Simulation summary

orthorhombic HfZr2TaMo2 (Imm2), (001) biaxial strain, ε = +1.5% / PBEsol / DOS within ~0.2 eV of E_F: 1.095 states/eV per atom / strain-induced change in total energy: 4.599 meV atom⁻¹ / ⟨σ_∥⟩ (tension positive): 2.526 GPa
B2 ZrRu (Pm-3m) / PBEsol / DOS within ~0.2 eV of E_F: 0.298 states/eV per atom / mean magnitude of the group velocity on the Fermi surface: 6.331 10⁵ m/s / temperature of fusion (T_fus): 2337 K; vs measured: melting point 2403 K
rhombohedral InAlPSb (R3m) / AM05 / DOS within ~0.2 eV of E_F: 0.059 states/eV per atom
hexagonal WPI (P-6m2) / LDA / DOS within ~0.2 eV of E_F: 0.554 states/eV per atom
Ru3RhAl4 (Im-3m) / PBE / DOS within ~0.2 eV of E_F: 0.710 states/eV per atom / Hill-averaged shear modulus G_H: 105.4 GPa / polycrystalline Young's modulus (Hill): 269.5 GPa / C11: 320.2 GPa / C12: 144.2 GPa / C44: 118.9 GPa
WC-type CrC (P-6m2) / PW91 / DOS within ~0.2 eV of E_F: 0.331 states/eV per atom / mean magnitude of the group velocity on the Fermi surface: 3.595 10⁵ m/s
cubic FeS (Fm-3m) / PBE (remark: not the ground state) / DOS within ~0.2 eV of E_F: 1.468 states/eV per atom / mean magnitude of the group velocity on the Fermi surface: 2.877 10⁵ m/s / spin polarisation near the Fermi level: -68.49 % / maximum local spin moment: 3.300 μ_B; vs measured: FeS (P-62c): ordered moment 3.21 μB (for Fe)
BaGd (Pm-3m), +2% biaxial strain in the (001) plane / PBE (remark: doubtful) / DOS within ~0.2 eV of E_F: 2.363 states/eV per atom / spin polarisation near the Fermi level: -31.04 %
NbP (P63/mmc), started as wurtzite / PBEsol / DOS within ~0.2 eV of E_F: 0.496 states/eV per atom / mean magnitude of the group velocity on the Fermi surface: 4.326 10⁵ m/s / Hill-averaged shear modulus G_H: 39.04 GPa / polycrystalline Young's modulus (Hill): 107.6 GPa / energy relative to the I41md phase: 518.3 meV atom⁻¹ / Voigt-Reuss-Hill Poisson ratio ν_VRH: 0.378
trigonal ordered TiS0.5Se1.5 (P3m1), keeping the Sn2SSe3 lattice / LDA (remark: doubtful) / DOS within ~0.2 eV of E_F: 0.306 states/eV per atom
tetragonal CrMoO6 (P4/mmm), at 2.5 GPa / SCAN (remark: doubtful) / DOS within ~0.2 eV of E_F: 0.421 states/eV per atom
LiAuCl2 (Amm2) / revPBE / DOS within ~0.2 eV of E_F: 0.081 states/eV per atom
Nb2WMo (P2/m), -3.6% biaxial strain in the (100) plane, other dimensions held / LDA / DOS within ~0.2 eV of E_F: 0.549 states/eV per atom / mean magnitude of the group velocity on the Fermi surface: 7.230 10⁵ m/s / strain-induced change in total energy: 79.60 meV atom⁻¹ / ⟨σ_∥⟩ (tension positive): -23.74 GPa
Ti2VS2Se4 (P3m1), +1.5% uniaxial strain along [1-100], other dimensions held / LDA / DOS within ~0.2 eV of E_F: 0.397 states/eV per atom / spin polarisation near the Fermi level: 15.20 % / maximum local spin moment: 0.925 μ_B
Si2CGe (P3m1), +2.4% uniaxial strain along [11-20] / LDA / DOS within ~0.2 eV of E_F: 0.166 states/eV per atom
tetragonal Ti5Se4 (I4/m), (001) biaxial strain, ε = +0.75% / PBE / DOS within ~0.2 eV of E_F: 0.774 states/eV per atom / strain-induced change in total energy: 1.179 meV atom⁻¹ / ⟨σ_∥⟩ (tension positive): 1.235 GPa